Simulation summary

trigonal In2AlGaTe4 in P3m1, #156 | PBE+D3(BJ) | incompressibility: 25 GPa
monoclinic YTaO4 in P21, #4 | MACE-MPA-0 (machine-learned potential) | incompressibility: 157 GPa
cubic InSb7 in Im-3m, #229 | PET-OMAD-S (machine-learned potential) | incompressibility: 64 GPa
rhombohedral MgLu2 in R32, #155 | PET-MAD-S 1.6 (machine-learned potential) | incompressibility: 44 GPa
monoclinic ScCu2InO4 in C2/m, #12 | GGA-PBEsol | incompressibility: 139 GPa
trigonal In2BiTe3 in P-3m1, #164 | MACE-MPA-0 (machine-learned potential) | incompressibility: 33 GPa
Pd4Si3Ge in Pm | MACE-MPA-0 (machine-learned potential) | incompressibility: 134 GPa
monoclinic CoNi6 in C2/m, #12 | PET-OMat-S (machine-learned potential) | incompressibility: 200 GPa
InN in F-43m | GGA-PBE | incompressibility: 121 GPa; vs experiment: InN (P63mc): bulk modulus = 125.5 GPa (powder, x-ray diffraction in a diamond-anvil cell)
trigonal Mg6TeSe5 in P31m, #157 | MACE-MPA-0 (machine-learned potential) | incompressibility: 45 GPa
In2PAs in P3m1 | r²SCAN+rVV10 | incompressibility: 65 GPa
orthorhombic LiBiI4 in Imma, #74 | PET-MAD-S 1.6+D3(BJ) (machine-learned potential) | incompressibility: 14 GPa